Simulation summary

| Compound | Space group | Case | Theory | Result | measured |
|---|---|---|---|---|---|
| In3Cu5O4 | C2/m | - | PBE+D4 | near-Fermi-level density of states (DOS, window half-width ≈ 0.4 eV) 0.203 states/eV per atom | - |
| tetragonal Al2InSc2N5 | I4/mmm | -2% uniaxial strain along [001] | r2SCAN | reciprocal of the direction-averaged inverse hole effective mass 0.398 m_e | - |
| rhombohedral Ni6CoPd | R-3m | - | vdW-DF-C09 | near-Fermi-level density of states (DOS, window half-width ≈ 0.2 eV) 1.626 states/eV per atom; spin polarisation near the Fermi level -68.32 %; largest local magnetic moment (spin contribution) 1.846 Bohr magnetons | - |
| rock salt NaBr | - | -1.2% biaxial strain in the (001) plane | PBE | volume per atom 26.8 A^3/atom | unstrained NaBr (Fm-3m): volume 26.65 Å³/atom (305 K, diffraction) |
| orthorhombic V2SiGe | Pmmm | - | r2SCAN | near-Fermi-level density of states (DOS, window half-width ≈ 0.2 eV) 0.647 states/eV per atom; mean magnitude of the group velocity on the Fermi surface 4.454 10⁵ m/s | - |
| cubic RuNi7 | Fm-3m | - | MACE-MPA-0 (machine-learned potential) | arithmetic mean of the Voigt and Reuss shear moduli 97.14 GPa; Young's modulus (Voigt–Reuss–Hill average) 253.6 GPa; elastic stiffness coefficient c11 298.5 GPa; elastic stiffness coefficient c12 176.2 GPa; elastic stiffness coefficient c44 132.5 GPa; Poisson's ratio from the Hill-averaged bulk and shear moduli 0.305 | - |
| Ga4TeSe3 | P-3m1 | +2.25% shear strain between [11-20] and [0001] | HSE06@PBE | theoretical direct band gap 1.316 eV | - |
| CoNbO4 | Cmmm | - | MACE-MPA-0 (machine-learned potential) | volume per atom 11.4 A^3/atom | CoNbO4 (C2/m): volume 11.76 Å³/atom (diffraction) |
| cubic AgTe3 | Im-3m | +0.75% uniaxial strain along [111] | PBE | strain energy per atom 0.210 meV atom⁻¹; uniaxial stress σ (positive in tension) 0.291 GPa | - |
| HgCdTe2 | P63mc | - | MACE-MPA-0 (machine-learned potential) | E_form -0.34 eV/atom | - |
| trigonal CuNa2Br3 | P-3m1 | on the lattice of Ag2CuBr3 | HSE06 | theoretical direct band gap 3.465 eV | - |
| tetragonal Cu2AuAsSe4 | P-42m | on the lattice of AuCu2AsS4 | PBE | mean nearest-neighbor separation 2.327 angstrom; mean distance d_avg of the 4 nearest atoms from the Se site 2.360 angstrom | - |
| orthorhombic BaGeO3 | Amm2 | on the lattice of BaSiO3 | MACE-MPA-0 (machine-learned potential) | bulk elastic modulus 103 GPa | - |
| Ge3C | P3m1 | - | MACE-MPA-0 (machine-learned potential) | E_form 0.48 eV/atom | - |
| orthorhombic ZnMnCl4 | Cmmm | - | PBE | magnetic moment 0.83 μ_B/atom | - |
| W2S3Se | - | two-dimensional (2D) nanosheet, +4% uniaxial strain along a shortest lattice vector | vdW-DF-cx | strain energy per atom 18.25 meV atom⁻¹; uniaxial stress as force per unit width (positive for tension) 4.817 N/m | - |
| cubic GaPdLi2 | F-43m | - | SCAN | volume per atom 13.6 A^3/atom | - |
| RuAl | P213 | on the lattice of RuSi | PET-MAD-S 1.6 (machine-learned potential) | longitudinal wave speed c_L in a polycrystal 6.605 km/s; transverse elastic wave velocity in the polycrystal 3.496 km/s; Θ_D (elastic) 493.3 K | - |
| ZrTi6N7 | C2/m | +1.6% biaxial strain in the (001) plane, other dimensions held | optB88-vdW | near-Fermi-level density of states (DOS, window half-width ≈ 0.4 eV) 0.442 states/eV per atom | - |
| monoclinic Cr2MnS4 | C2/m | +1.2% uniaxial strain along [010] | PBEsol | largest local magnetic moment (spin contribution) 3.603 Bohr magnetons; strain energy per atom 0.734 meV atom⁻¹; uniaxial stress σ (positive in tension) 1.485 GPa | unstrained Cr2MnS4 (Fd-3m): ordered moment 4.7 μB (powder, for Mn, 4.2 K, neutron diffraction) |
| orthorhombic InSbTe4 | Cmmm | - | MACE-MPA-0 (machine-learned potential) | E_form 0.06 eV/atom | - |
| high quartz (SiO2) | - | - | LDA | unit-cell parameter a 5.042 angstrom; lattice parameter c 5.529 angstrom; calculated density 2.459 g/cm3; mean nearest-neighbor separation 1.605 angstrom; shortest Si–neighbor distance in the first coordination shell 1.605 angstrom; d_max from Si to its first coordination shell 1.605 angstrom | a = 4.999, c = 5.457 Å (high quartz, high-temperature form), density 2.53 g/cm³ (β-quartz, high-temperature form) |
| cubic ReMgSr2S6 | Fm-3m | started as Fm-3m | PBEsol | near-Fermi-level density of states (DOS, window half-width ≈ 0.2 eV) 0.646 states/eV per atom | - |
| cubic SnAgMgLi | F-43m | - | PBEsol | E_form -0.30 eV/atom | - |